Lattice constant a, by material and method

body-centered cubic Mo: calculated: optB88-vdW 3.161 Å; DFT (LDA) 3.111 Å; hybrid DFT (HSE06) 3.136 Å; optB86b-vdW 3.146 Å; DFT (PBE) 3.161 Å | measured: 3.14 Å (bcc, 293 K); 3.146 Å (X-ray powder camera); 3.147 Å (body-centred cubic)
RbYbO2 (R-3m): calculated: DFT (r2SCAN) 3.426 Å; hybrid DFT (HSE06) 3.4 Å | measured: 3.41 Å (diffraction)
ZrO2 (Fm-3m): calculated: DFT (LDA) 5.007 Å | measured: 5.117 Å (cubic fluorite)
MnCoSi (P63/mmc): calculated: DFT (PBEsol) 3.92 Å | measured: 4.03 Å (hexagonal Ni2In type, 1273 K)
β-HfNBr (R-3m): calculated: r²SCAN+D3(BJ) 3.604 Å; PBE+D3(BJ) 3.599 Å | measured: 3.61 Å (single crystal, single-crystal X-ray diffraction)
In6ReO12 (R-3): calculated: DFT (r2SCAN) 9.527 Å | measured: 9.492 Å (single crystal, single-crystal X-ray diffraction)
Cs2NaScI6 (Fm-3m): calculated: DFT (PBEsol) 11.85 Å | measured: 11.917 Å (single crystal, 298 K, single-crystal X-ray diffraction)
Ti3Ni4 (R-3): calculated: DFT (r2SCAN) 11.16 Å; DFT (PBE) 11.26 Å | measured: 11.24 Å (hexagonal cell); 11.177 Å (293 K, diffraction)
RbGa3 (I-4m2): calculated: DFT (PBE) 6.431 Å | measured: 6.315 Å (Ga3Rb type)
fcc Xe (Fm-3m): calculated: r²SCAN+D3(BJ) 6.256 Å | measured: 6.2 Å (fcc, 58 K)
K2Pb2Si2O7 (P-3): calculated: DFT (PBE) 5.739 Å | measured: 5.63 Å (powder, X-ray diffraction)
GeS2 (P42/nmc): calculated: r²SCAN+D3(BJ) 3.472 Å; PBE+D3(BJ) 3.486 Å; rVV10 3.54 Å; HSE06+D3 3.471 Å | measured: 3.469 Å (powder, Rietveld refinement)